compound	symmetry	system	method	remark	ionization energy [eV]	experimental value
lithium indate (LiInO2)	I41/amd	(100) face, d_slab = 8.7 Å	DFT (PBE)	-	5.58	-
stannic sulfide (SnS2)	I-42d	(110) face, d_slab = 9.7 Å	WC	-	6.33	SnS2 (P-3m1): ionisation energy = 6.54 eV
(110)-oriented LiNO2 surface	Imm2	d_slab = 13.9 Å	DFT (PBEsol)	-	6.25	-
Pt2Sn2S3Se5	-	sheet	DFT (PBE)	doubtful	5.92	-
(110)-oriented cubic indium monoarsenide surface	F-43m	d_slab = 12.9 Å	DFT (PBE)	-	4.77	ionisation energy = 5.42 eV ((110) face)
CaZrS3	Pnma	(010) surface, 3.7 Å film	r²SCAN+D3(BJ)	-	6.45	-
GaIn5Se3Te2S	-	sheet	DFT (PBEsol)	doubtful	5.67	-
2H-MoTe2	P63/mmc	sheet, 4 layers	r²SCAN+rVV10	-	4.97	MoTe2 (P63/mmc): ionisation energy = 4.9 eV ((0001) face, photoemission)
chalcopyrite AgGaS2	I-42d	(110) surface, 6.1 Å film	PBE0@PBE	-	7.21	-
(10-10)-oriented wurtzite aluminum monophosphide surface	P63mc	d_slab = 6.7 Å	LAK	-	6.14	-
(100)-oriented SnSi2Ge3 surface	I-4m2	slab thickness 4.1 Å, H-passivated	DFT (PBE)	-	4.72	-
thallium monochloride (TlCl)	Fm-3m	(001) face, d_slab = 16.3 Å	PBE0@PBE	-	6.52	-
SnSiO4	Cmmm	(010) surface, 6.5 Å film	HSE06@PBE	-	8.87	-
monoclinic InGaO3	C2/m	(100) surface, 6.3 Å film	DFT-LDA	-	7.06	-
(010)-oriented Pb6SSe2Te3 surface	C2/m	d_slab = 13.2 Å	DFT (PBE)	-	4.65	-
MgCdZnO3	P3m1	(11-20) surface, 10.0 Å film	DFT (PBE)	-	5.62	-
(001)-oriented AlGaInN3 surface	P21	d_slab = 9.8 Å	DFT (PBE)	-	6.03	-
KBiS2	R-3m	(11-20) surface, 8.3 Å film	r2SCAN meta-GGA	-	4.55	-
cadmium monoxide (CdO)	P42/mnm	(001) face, d_slab = 7.2 Å	DFT (PBEsol)	-	5.91	-
(100)-oriented Mg3H2Cl4 surface	I4/mmm	d_slab = 3.6 Å	DFT (PBEsol)	-	7.37	-
plumbous bromide (PbBr2)	P42/mnm	(100) face, d_slab = 7.0 Å	DFT (PBEsol)	-	6.54	-
B2NP	P3m1	(11-20) surface, 4.3 Å film	optB88-vdW	-	5.69	-
(11-20)-oriented trigonal lithium metaniobate surface	-	d_slab = 5.1 Å	DFT (PBEsol)	-	6.36	-
Al2TeSe	-	sheet	DFT (PBE)	doubtful	5.32	-